Simulation summary

compound, space group, case, theory, remark, result, expt.
MgAg2Cu, I4/mmm, "(100) surface, 10.0 Å film", r²SCAN+D3(BJ), -, γ_surf 1.5 J/m², -
Re2SeTe3, P-1, "neutral O interstitial, 36-atom cell", PBE0, -, calculated maximum gap around the Fermi energy 1.662 eV; calculated E_LUMO − E_HOMO 1.662 eV, -
Na2Ga2O2SSe, Pm, "neutral Se vacancy, 32-atom cell, from the pure elements", DFT-LDA, doubtful: it includes the strain energy of another functional's geometry, formation enthalpy 2.6 eV, -
tetragonal CuRhHf4, #123, "(110) face, film thickness 9.0 Å", GGA-PBEsol, -, DOS within ~0.2 eV of EF 0.812 states/eV per atom, -
rhombohedral CrHgF6, #148, -, B1WC, -, calculated E_LUMO − E_HOMO 2.253 eV; maximum local spin moment 1.906 μ_B, -
orthorhombic LiKO, #64, "(001) face, film thickness 9.6 Å", HSEsol, -, calculated band gap 3.2 eV, -
tetragonal BiZnPd6, #123, -, optB88-vdW, -, DOS within ~0.4 eV of EF 0.670 states/eV per atom, -
rhombohedral ordered CdS0.8Se0.2, #166, "(11-20) face, film thickness 7.7 Å", GGA-PBEsol, -, calculated band gap 0.2 eV, -
Nb8Pt, I4/mmm, -, SevenNet-l3i5 (machine-learned potential), -, mean atomic volume 18 Å3/atom, -
tetragonal SnZrHf, #129, "(100) face, film thickness 8.2 Å", GGA-PBEsol, -, γ_surf 1.9 J/m², -
cubic MgO2, #205, "(110) face, film thickness 5.1 Å", HISS, -, calculated smallest valence-to-conduction band gap at the same k-point 4.693 eV, "MgO2 (Pa-3): optical gap = 4.41 eV (nanostructure, UV-Vis absorption)"
trigonal ZnPd6La2, #164, "(0001) face, film thickness 11.7 Å", BEEF-vdW, -, DOS within ~0.2 eV of EF 0.191 states/eV per atom, -
trigonal InZn6SrBa, #156, -, DFT-LDA, doubtful: it includes the strain energy of another functional's geometry, E_form -0.2 eV atom⁻¹, -
rhombohedral Bi2SnHg, #166, -, rev-vdW-DF2, without LO-TO splitting, highest optical phonon frequency at Γ 94 cm-1, -
orthorhombic CoZr2Si, #26, -, HSE06 hybrid DFT, -, DOS within ~0.4 eV of EF 0.622 states/eV per atom, -
MgZnTe2, I-42d, "(110) surface, 6.7 Å film", PET-OMat-S (machine-learned potential), -, γ_surf 0.3 J/m², -
hexagonal SnZnNb4C2, #187, -, r²SCAN+D3(BJ)-ATM+SOC, -, DOS within ~0.4 eV of EF 0.479 states/eV per atom, -
monoclinic ordered Ba0.5Ca1.5SnSb2, #5, -, GGA-PBEsol, -, calculated band gap 0.0 eV, -
Fe2Pd3Ni, C2/m, "(100) surface, 3.9 Å film", r2SCAN meta-GGA, -, DOS within ~0.2 eV of EF 0.494 states/eV per atom; spin polarization near EF -45.47 %; maximum local spin moment 3.554 μ_B, -
orthorhombic TlRbCsSb, #44, "(100) face, film thickness 9.2 Å", HISS, doubtful: it includes the strain energy of another functional's geometry, γ_surf 0.2 J/m², -
tetragonal AlLaCa2N, #123, "neutral calcium-on-lanthanum antisite defect (Ca_La), calculated in a cell of 30 atoms", TM, -, DOS within ~0.4 eV of EF 0.759 states/eV per atom, -
rhombohedral AgNa4Cl5, #166, -, PET-MAD-S 1.6 (machine-learned potential), -, "G_Hill 14.58 GPa; E_Hill 37.87 GPa; Poisson's ratio (Voigt–Reuss–Hill average) 0.298; speed of sound (longitudinal, polycrystalline) 4.215 km/s; transverse wave speed cT in a polycrystalline solid 2.260 km/s; Debye temperature ΘD from the average sound velocity 268.5 K", -
tetragonal Rh3Ti2Mg, #123, "nickel-for-rhodium substitution (Ni_Rh) (next to 4 Mg, 6 Rh and 4 Ti), 1 in every 12 substituted", HISS, -, DOS within ~0.4 eV of EF 0.414 states/eV per atom, -
monoclinic GaCd2CuS4, #8, "neutral cadmium-on-gallium antisite defect (Cd_Ga), calculated in a cell of 32 atoms", HISS, -, calculated maximum gap around the Fermi energy 0.876 eV; calculated E_LUMO − E_HOMO 0.000 eV; maximum local spin moment 0.127 μ_B, -